Calculated properties

Within PBE0@PBE, SiH (P-3m1) (remark: doubtful: differences from other cells or methods may come from unequal k-meshes, smearings or other settings) is found to have a computed smallest direct gap of 3.541 eV.
Within optB88-vdW, a neutral C vacancy defect (site 1 of 4) in Sn₃Si₅C₄Ge₄ (P3m1) (48-atom host supercell, chemical potentials taken from the elemental phases) (remark: doubtful: it includes the strain energy of another functional's geometry) is found to have a formation energy of -0.09 eV.
GaAl₇Ca₂O₁₄ (P1) was studied in GGA-PBE, where its shear modulus (Hill average) equals 43.91 GPa, its Young's modulus (Hill average) equals 116.3 GPa, its highest zone-centre vibration of the computed cell equals 896.7 cm⁻¹, its energy of mixing from CaGa4O7 and CaAl4O7 in the C2/c structure equals 1.499 meV/atom, its Poisson's ratio (Hill average) equals 0.324 and its longitudinal speed of sound in a polycrystal equals 7.489 km/s.
Ta₃CN₂ (010) (Cm) (8.9 Å thin film) was studied in r²SCAN, where its computed band gap equals 0.00 eV.
AlCuAg₂ (100) (I4̄m2) (3.8 Å thin film) was studied in EAM (force field), where its surface energy equals 1.17 J/m2.
TiNaAsCl (112̄0) (R3m) (5.2 Å thin film) was studied in LDA, where its mean distance to the nearest neighbour equals 2.468 Å, its distance between the film's outermost nuclei equals 5.022 Å and its shortest distance between two atoms equals 2.358 Å.
Within r2SCAN+rVV10, PtSSe (P2₁/m) is found to have a density of states within about 0.4 eV of the Fermi level of 0.155 states/eV per atom.
Within GGA-PBE, a neutral Pb vacancy defect (site 2 of 2) in ZrHfPb₂O₆ (R3m) (cell size N_atoms = 30) (remark: doubtful: the moment doesn't fit the electron count, so bands are partly filled on this k-mesh) is found to have a net spin moment of the cell of 1.854 μB and a largest spin moment on one atom of 0.237 μB.
Al₃Pt (Pm3̄m) was studied in EAM (force field), where its volume equals 15.4 Å³/atom.
Within GGA-PBEsol, Ga3P2As (P3m1) is found to have a volume of 20.9 Å³/atom.
ZnHg₂S₃ (Imm2) was studied in HSE, where its computed band gap equals 1.08 eV.
Within LDA, the (11-20) surface of AlCu (P-6m2) (12.4 Å film) is found to have a density of states within about 0.2 eV of the Fermi level of 0.298 states/eV per atom.
The (010) surface of NbVO5 (Cm) (9.2 Å film) was studied in r2SCAN+rVV10, where its computed band gap equals 2.07 eV.
Within PBE+rVV10L, an In atom occupying a Sn lattice site in Sn₂Ag (Fm3̄m) (1 out of 16) is found to have a substitution energy of -0.02 eV.
I substituting for Se (site 3 of 3) in Ti2Se3Te (P3m1) (1 in 12) was studied in LDA (remark: doubtful: it includes the strain energy of another functional's geometry), where its substitution energy equals -0.24 eV.
diamond cubic Si (Fd3̄m) was studied in r²SCAN, where its volume equals 20.2 Å³/atom. Experiment gives Si (Fd-3m) a volume of 20.02 Å³/atom (diffraction).
Within rev-vdW-DF2, a two-dimensional (2D) nanosheet of PbBr₂ (P6₃mc) (1L) is found to have a cleavage energy of 0.17 J/m2.
ZnMgRb₂H₆ (Fm3̄m) was studied in GGA-PBEsol, where its shear modulus (Hill average) equals 32.40 GPa, its Young's modulus (Hill average) equals 77.30 GPa, its highest zone-centre vibration of the computed cell equals 1226 cm⁻¹ and its energy of mixing from RbMgH3 and RbZnH3 in the Pm-3m structure equals 9.280 meV/atom.
Within optB88-vdW, GaAgAuCo (110) (P4mm) (8.2 Å thin film) is found to have a density of states within about 0.2 eV of the Fermi level of 0.749 states/eV per atom.
Within GGA-PBE, an Al atom occupying a Ge lattice site (site 1 of 2) in ZrHfGe₂O₈ (I4̄m2) (1 out of 6) (remark: doubtful) is found to have a net spin moment of the cell of 0.000 μB and a largest spin moment on one atom of 0.000 μB.
An I atom occupying a Se lattice site (2-fold site) in LiPSe₂ (Cc) (1 in every 16, with +2.4% equibiaxial strain parallel to (100) in the ordered crystal's frame) was studied in RPBE (remark: doubtful), where its net spin moment of the cell equals 0.038 μB and its largest spin moment on one atom equals 0.004 μB.
Within GGA-PBEsol, PbHfSrBaO₆ (Pmmm) is found to have a density of 7.998 g/cm³, a mean distance to the nearest neighbour of 2.239 Å, a lattice constant a of 4.193 Å, a lattice constant b of 5.896 Å, a lattice constant c of 5.933 Å and a mean distance from Ba to its 12 nearest neighbours of 2.975 Å.
ordered Ga₀.₅Al₀.₅N (R3m) was studied in HSE, where its computed widest gap near the Fermi level equals 3.819 eV and its computed gap between filled and empty levels equals 3.819 eV.
Within GGA-PBE, Mn substituting for Ru in RuGeS (Pmn21) (25% Mn) is found to have a computed gap between filled and empty levels of 0.000 eV.